Calculated properties

| Formula | Space group | System | Theory | Remark | Result | expt. |
|---|---|---|---|---|---|---|
| CdI2-type PtSe2 | - | - | DFT (r2SCAN) | - | density of states at the Fermi level 0.210 states/eV per atom | - |
| ZrSiC2 | P3m1, #156 | - | DFT-PBEsol | - | hole mass (harmonic mean over directions) 0.712 m_e | - |
| Ni6PtFe | Pmm2, #25 | - | DFT-PBEsol | - | lattice constant a 4.078 Å; lattice constant b 5.034 Å; lattice constant c 4.347 Å; density 11.22 g/cm³; mean distance to the nearest neighbour 2.471 Å; shortest distance from Fe to its first shell of neighbours 2.479 Å | - |
| Al2Ti5C3 | R-3m, #166 | +3% biaxial strain in the (0001) plane | DFT (r2SCAN) | - | volume 14 Å³/atom | - |
| Ni5Fe2Mn3 | P4/mmm, #123 | - | DFT-PBE | - | net moment 2.0 μB/atom | - |
| MoWSi4 | P2, #3 | - | DFT-PBEsol | without LO-TO splitting | top optical phonon 452 cm-1 | - |
| GeSi9C2 | Cm, #8 | +3% biaxial strain in the (010) plane, other dimensions held | AM05 | - | density of states within about 0.4 eV of the Fermi level 0.124 states/eV per atom | - |
| ZnCd2Cl6 | - | ultrathin sheet, +2.4% biaxial strain in its plane | WC | - | energy relative to the unstrained cell 6.571 meV/atom; mean in-plane stress, positive in tension 1.037 N/m | - |
| Mg2CdO3 | P3m1, #156 | - | PBE0@PBE | - | theoretical band gap 3.1 eV | - |
| Fe3CoPdNi | Amm2 | -1.5% uniaxial strain along [001] | DFT-PBEsol | - | lattice constant a 3.585 Å; lattice constant b 3.664 Å; lattice constant c 10.59 Å; density 9.351 g/cm³; mean distance to the nearest neighbour 2.475 Å; shortest distance from Pd to its first shell of neighbours 2.559 Å | - |
| cubic Ag2O | - | - | DFT (r2SCAN) | without LO-TO splitting | top optical phonon 550 cm-1 | highest zone-centre phonon 540 cm⁻¹ (powder, 300 K, far-infrared absorption) |
| Ge2SSe | Amm2, #38 | - | r2SCAN+rVV10 | doubtful | hole mass (harmonic mean over directions) 0.141 m_e | - |